r2SCAN+rVV10 run on TlAgMn3Te4 in Ima2, temperature: 300 finished: share of the heat-carrying phonons' scattering that is by four-phonon collisions at 300 K by the Boltzmann equation in r2SCAN = 31.5 %, free path beyond which half of the heat is carried at 300 K by the Boltzmann equation in r2SCAN = 2.9 nm
DD-r2SCANH with spin-orbit coupling run on Na2ZnSnS4 in I-42m finished: excess of the least direct gap over the band gap by DD-r2SCANH = 0.16 eV
r²SCAN run on In7As5S3 in R3m finished: net magnetic moment = 0.00 μB/atom
r²SCAN run on K3BaNb4O12 in Im-3m finished: shear modulus = 121 GPa, Young's modulus = 301 GPa
optB86b-vdW run on GeSe in Pmc21, no spin finished: formation energy = -0.25 eV/atom; vs experiment: GeSe (Pnma): formation enthalpy = -0.26066 eV/atom (298.15 K)
r²SCAN run on AlTi4N3 MAX phase finished: volume = 11.2 Å³/atom; vs experiment: volume = 11.33 Å³/atom (diffraction)
r2SCAN+U run on Ag7Co7Au6Rh6O26 in R-3 finished: density = 9.19 g/cm³, energy above competing phases = 23 meV/atom
r2SCAN-L run on MgBe2P2 in P-3m1, element: P finished: mean shielding of ³¹P = 727 ppm, spread of ³¹P's shielding between its sites = 0 ppm
r²SCAN run on Mg2GaSbN4 in Pc finished: net magnetic moment = 0.00 μB/atom
r²SCAN run on ordered Ta0.5Nb0.5B2 in P6/mmm finished: density = 9.57 g/cm³, energy above competing phases = 34 meV/atom, cohesive energy = 7.25 eV/atom, states at Fermi level = 0.32 per eV per atom
r2SCAN+rVV10 run on (110)-oriented Zn2AsI surface in I-42d finished: surface energy = 0.47 J/m2
r²SCAN run on CaTi2SnO6 in Cmc21 finished: formation energy = -2.92 eV/atom